Formula & Symmetry & Case & Theory & Result & measured \\
\hline
Nd$_2$GeBr$_2$ & No. 164 & - & r2SCAN+rVV10 & density 5.52 g/cm³; energy above competing phases -11 meV/atom & - \\
PtSc$_2$ & No. 62 & - & the bands' velocities (r2SCAN, with PBEsol's spin-orbit correction) & plasma energy in r2SCAN 1.80 eV & - \\
AgMgY(20$\bar{2}$1) & No. 189 & - & r²SCAN & surface energy 1.08 J/m2 & - \\
anti-NiAs-type niobium(III) nitride & - & - & linear response in r2SCAN & electron-phonon coupling λ 0.18 & NbN (Fm-3m): electron–phonon coupling constant 0.906 (by McMillan's formula) \\
Hg2CdTe3 & Cc & - & r²SCAN & formation energy -0.32 eV/atom & - \\
GeNbO4 & I41/amd & - & r²SCAN & largest atomic moment 0.54 μB; magnetisation 0.00 T; lead of parallel spins over the best other order -12 meV per magnetic atom & - \\
V$_4$Zn$_3$AgO$_{12}$ & No. 148 & - & r2SCAN+U & bulk modulus 218 GPa & - \\
hexagonal GaTe & P63/mmc & - & r2SCAN+rVV10 & formation energy -0.41 eV/atom & GaTe (C2/m): formation enthalpy -78.8 kJ/mol (298 K, calorimetry) \\
chalcopyrite NaPN$_2$ & No. 122 & - & HSE06 & volume 10.7 Å³/atom & volume 10.78 Å³/atom (diffraction) \\
NbYCa$_2$O$_6$ & No. 14 & - & HSE06, on the structure from r2SCANh, of the electrons alone, at long wavelengths & refractive index in HSE06 2.003; birefringence in HSE06 0.024 & - \\
indium(II) selenide (InSe) & No. 139 & - & HSE06 & calculated band gap 0.08 eV & InSe (rhombohedral, R3m): band gap 1.32 eV (indirect) \\
ordered AlSb$_{0.5}$P$_{0.5}$ & No. 122 & temperature: 300, mass of: P, mass: 121.8 & Boltzmann equation in the hybrid HSE06, with P's mass set to 121.8 & share of the lattice thermal conductivity that is tunnelling between modes at 300 K by the Boltzmann equation in HSE06, with one element's mass changed 0.38 %; share of the heat-carrying phonons' scattering that is by four-phonon collisions at 300 K by the Boltzmann equation in HSE06, with one element's mass changed 22.5 %; free path beyond which half of the heat is carried at 300 K by the Boltzmann equation in HSE06, with one element's mass changed 249.1 nm; lattice thermal conductivity along a at 300 K by the Boltzmann equation in HSE06, with one element's mass changed 62.36 W/(m K); lattice thermal conductivity along b at 300 K by the Boltzmann equation in HSE06, with one element's mass changed 62.36 W/(m K); lattice thermal conductivity along c at 300 K by the Boltzmann equation in HSE06, with one element's mass changed 55.07 W/(m K) & - \\
Sn$_2$SiSe$_6$ & No. 15 & - & r2SCAN's bands fitted to HSE06's (with spin-orbit coupling) & band gap of the bands used, in HSE06 with spin-orbit coupling 2.02 eV & - \\
Pb3O4 & Pbam & - & r²SCAN & bulk modulus 43 GPa & - \\
CdLi$_2$I$_4$ & No. 121 & - & r2SCAN+rVV10 & density 4.21 g/cm³; energy above competing phases 17 meV/atom; cohesive energy 2.55 eV/atom & - \\
Ti3O3N2 & Cmcm & - & r2SCAN, without spin-orbit coupling, over all directions & mean electron effective mass 1.14 m_e & - \\
NiAsO3 & P-1 & - & r2SCAN+U & largest atomic moment 1.70 μB; magnetisation 0.00 T; lead of parallel spins over the best other order -13 meV per magnetic atom & - \\
V$_2$InO$_6$ & No. 2 & - & r2SCAN+U & density 5.04 g/cm³; energy above competing phases 34 meV/atom & - \\
Ti8C4N & R-3m & - & anisotropic Eliashberg theory in r2SCAN & superconducting temperature by anisotropic Eliashberg theory in r2SCAN, with any correction for spin-orbit coupling 0.0 K & - \\
calcium monoaluminate (CaAl$_2$O$_4$) & No. 63 & - & r²SCAN & net magnetic moment 0.00 μB/atom & - \\
SnHgAg$_2$SeS$_3$ & No. 8 & - & HSE06 & calculated band gap 0.78 eV & - \\
spinel zinc thioindate & - & temperature: 900, bands: hse06, carriers: holes, doping: 19 & perturbation theory (r2SCAN) & electronic permittivity, as AMSET was given it 6.5 & - \\
Ni$_3$Ta$_2$Se$_8$ & No. 55 & - & r²SCAN & volume 21.6 Å³/atom & - \\
defect chalcopyrite zinc gallium telluride & No. 82 & temperature: 300 & HSE06 & lattice thermal conductivity in its best direction at 300 K by the Boltzmann equation in HSE06 6.00 W/(m K); mean lattice thermal conductivity with one isotope of each element at 300 K by the Boltzmann equation in HSE06 5.38 W/(m K); share of the heat-carrying phonons' scattering that is by four-phonon collisions at 300 K by the Boltzmann equation in HSE06 8.7 %; free path beyond which half of the heat is carried at 300 K by the Boltzmann equation in HSE06 95.4 nm; lattice thermal conductivity along a at 300 K by the Boltzmann equation in HSE06 4.89 W/(m K); lattice thermal conductivity along b at 300 K by the Boltzmann equation in HSE06 4.89 W/(m K) & - \\